{"formula": "tetragonal bismuth oxyselenide", "sg": "I4/mmm", "xc": "GGA-PBE", "wavenumber of the lowest-lying optical phonon at the Brillouin zone centre (negative if imaginary) [1/cm]": 22.85}
{"formula": "Cs2AgInCl6 double perovskite", "sg": "Fm-3m", "xc": "r²SCAN", "electron effective mass [m_e]": 0.30}
{"formula": "trigonal ordered GaTe₀.₂₅Se₀.₇₅", "sg": "P3m1", "case": "biaxial ε∥ = +0.8%, (0001) plane", "xc": "PBE+D3(BJ)", "remark": "doubtful: the gap is so narrow that the bands may be inverted", "electron effective mass [m_e]": 0.07}
{"formula": "columbite titania", "case": "under uniaxial strain of -3% in the [010] direction", "xc": "GGA-PBE", "remark": "doubtful", "electron effective mass [m_e]": 2.01, "observed": "unstrained TiO2 (anatase, I41/amd): electron mass 1 m_e (smallest effective mass, slightly oxygen-deficient)"}
{"formula": "TaMg", "sg": "Pm-3m", "xc": "MACE-MPA-0 (machine-learned potential)", "atomic volume [A^3/atom]": 19}
{"formula": "K4SrSe2F2", "sg": "P4/mmm", "case": "+2.4% uniaxial strain along [001]", "xc": "PBE+D3(BJ)", "strain-induced change in total energy [meV atom⁻¹]": -0.030, "longitudinal stress in uniaxial tension (+) or compression (−) [GPa]": 0.088}
{"formula": "TaVSe5", "sg": "Pm", "case": "at 2 GPa", "xc": "GGA-PBE", "electronic density of states near the Fermi level (within about 0.2 eV) [states/eV per atom]": 0.593, "spin polarization P close to the Fermi level [%]": 27.93, "highest spin magnetic moment among all atomic sites [μ_B]": 0.770}
{"formula": "orthorhombic Al₂B₄N₅As", "sg": "Amm2", "xc": "PET-MAD-S 1.6+D3(BJ) (machine-learned potential)", "atomic volume [A^3/atom]": 13}
{"formula": "trigonal ordered AlAs₀.₅P₀.₅", "sg": "P3m1", "case": "(101̄0) biaxial strain, ε∥ = +3%, ε⊥ = 0", "xc": "HSE06@PBE", "computed bandgap energy [eV]": 2.2}
{"formula": "monoclinic ordered CoAgIn₁.₅Al₁.₅", "sg": "Pm", "case": "biaxial ε∥ = -3%, (001) plane", "xc": "GGA-PBEsol", "distance from Al to its farthest first-shell neighbor [angstrom]": 3.175, "(001) out-of-plane strain [%]": 4.217}
{"formula": "rhombohedral Ni₃SO₆", "sg": "R3", "xc": "HSEsol", "remark": "not the ground state", "magnetization M [μB per atom]": 0.6}
{"formula": "orthorhombic NbScLa₂", "sg": "Pmm2", "xc": "PET-OMat-S (machine-learned potential)", "remark": "without LO-TO splitting", "top zone-centre optical mode [1/cm]": 157}
{"formula": "ZrGeSi2O8", "sg": "P2/m", "case": "-2% biaxial strain in the (100) plane", "xc": "rigid-ion Morse (force field)", "strain-induced change in total energy [meV atom⁻¹]": 11.37, "mean biaxial stress (tension positive) [GPa]": -9.586}
{"formula": "In2SbCl", "sg": "R-3m", "case": "at 2 GPa", "xc": "GGA-PBEsol", "electronic density of states near the Fermi level (within about 0.2 eV) [states/eV per atom]": 0.535}
{"formula": "trigonal AlAgTi", "sg": "P3m1", "xc": "HSE03", "remark": "doubtful: the step to a band edge, which was taken from another method's bands, may not hold here", "computed bandgap energy [eV]": 0.0}
{"formula": "tetragonal NiCoFe₂", "sg": "P4/mmm", "xc": "r²SCAN", "electronic density of states near the Fermi level (within about 0.2 eV) [states/eV per atom]": 0.883, "spin polarization P close to the Fermi level [%]": -69.54, "highest spin magnetic moment among all atomic sites [μ_B]": 3.062}
{"formula": "trigonal Bi₃Ga₂In", "sg": "P3m1", "case": "(0001) biaxial strain, ε∥ = +1.6%, ε⊥ = 0", "xc": "GGA-PBEsol", "mean nearest-neighbor separation [angstrom]": 2.791, "shortest Bi–neighbor distance in the first coordination shell [angstrom]": 2.759, "distance from Bi to its farthest first-shell neighbor [angstrom]": 2.925}
{"formula": "ordered In₀.₅Ga₀.₅Te", "case": "sheet", "xc": "GGA-PBE", "computed smallest valence-to-conduction band gap at the same k-point [eV]": 1.456}
{"formula": "tetragonal ordered LaAg₂Mg₀.₅Cd₀.₅", "sg": "P4/mmm", "xc": "MACE-MPA-0 (machine-learned potential)", "formation energy from the elements [eV/atom]": -0.3}
{"formula": "hexagonal ZnAu", "sg": "P6₃/mmc", "xc": "GGA-PBEsol", "electronic density of states near the Fermi level (within about 0.2 eV) [states/eV per atom]": 0.257, "mean Fermi velocity ⟨vF⟩ [10⁵ m/s]": 10.59}
{"formula": "rock salt zirconium mononitride", "xc": "GGA-PBEsol", "compression modulus [GPa]": 270, "observed": "bulk modulus 248 GPa"}
{"formula": "VAg3", "sg": "Pm-3m", "xc": "GGA-PBEsol", "electronic density of states near the Fermi level (within about 0.2 eV) [states/eV per atom]": 0.710, "mean Fermi velocity ⟨vF⟩ [10⁵ m/s]": 3.347, "spin polarization P close to the Fermi level [%]": 39.66, "highest spin magnetic moment among all atomic sites [μ_B]": 2.985}
{"formula": "cubic IrW", "sg": "Pm3̄m", "xc": "GGA-PBE", "electronic density of states near the Fermi level (within about 0.2 eV) [states/eV per atom]": 1.651, "mean Fermi velocity ⟨vF⟩ [10⁵ m/s]": 4.349}
{"formula": "BiGaS3", "sg": "R3c", "case": "at 0.5 GPa", "xc": "GGA-PBEsol", "elastic tensor component C44 [GPa]": 6.05}
{"formula": "cubic ordered Sn₀.₅Si₀.₅O₂", "sg": "F4̄3m", "xc": "LAK", "formation energy from the elements [eV/atom]": -2.2}
{"formula": "trigonal Sn₃SeTe₂", "sg": "P3̄m1", "xc": "PBE0", "remark": "doubtful: the run may have ended in a false, metastable or unconverged electronic or spin state", "computed bandgap energy [eV]": 0.3}
{"formula": "LiPSe2", "sg": "Cc", "xc": "GGA-PBEsol", "formation energy from the elements [eV/atom]": -0.5}
{"formula": "monoclinic ZnCo₂Li₃O₆", "sg": "C2/m", "xc": "SevenNet-0 (machine-learned potential)", "atomic volume [A^3/atom]": 9}
{"formula": "rhombohedral AgInAu₄", "sg": "R3", "case": "biaxial ε∥ = +2%, (0001) plane", "xc": "LDA", "electronic density of states near the Fermi level (within about 0.2 eV) [states/eV per atom]": 0.330}
{"formula": "orthorhombic antimony(III) selenide", "case": "biaxial ε∥ = -2.25%, (100) plane", "xc": "rev-vdW-DF2", "atomic volume [A^3/atom]": 27, "observed": "unstrained Sb2Se3 (Pnma): volume 27.09 Å³/atom (diffraction)"}
{"formula": "PtSnReS6", "sg": "P3m1", "xc": "rev-vdW-DF2", "electronic density of states near the Fermi level (within about 0.2 eV) [states/eV per atom]": 0.275, "spin polarization P close to the Fermi level [%]": 70.99, "highest spin magnetic moment among all atomic sites [μ_B]": 0.797}
{"formula": "monoclinic NiPtGeSi", "sg": "Pm", "case": "biaxial ε∥ = -2%, (010) plane", "xc": "GGA-PBE", "a [angstrom]": 5.326, "b-axis lattice constant [angstrom]": 3.659, "c-axis length [angstrom]": 5.890, "density ρ [g/cm^3]": 10.26, "mean nearest-neighbor separation [angstrom]": 2.367, "shortest Ni–neighbor distance in the first coordination shell [angstrom]": 2.276}